Tb2CuGe4O12 (P-1): theory against experiment

Volume: calculated: PBE 13.81 Å³/atom; r2SCAN 13.28 Å³/atom; HSE06 13.4 Å³/atom; r2SCAN+U 13.29 Å³/atom | expt.: 13.33 Å³/atom (diffraction)